An ultrathin sheet of Ta2WMo2S10 was studied in r²SCAN, where its electron work function equals 5.97 eV.
An ultrathin sheet of Ca2PbBr6 was studied in r²SCAN, where its electron affinity equals 3.27 eV.
Within GGA-PBEsol, rutile-like cobalt dicyanamide is found to have a maximum site-projected spin moment of 0.833 μ_B. When it is measured, the ordered moment is 2.67 μB (for Co, neutron powder diffraction).
The (110) surface of Pt3Ag5 in P4/mmm (7.9 Å film) was studied in r²SCAN, where its mean nearest-neighbour (NN) spacing equals 2.784 Å, its slab thickness between the outermost nuclei equals 6.159 Å and its shortest interatomic distance equals 2.664 Å.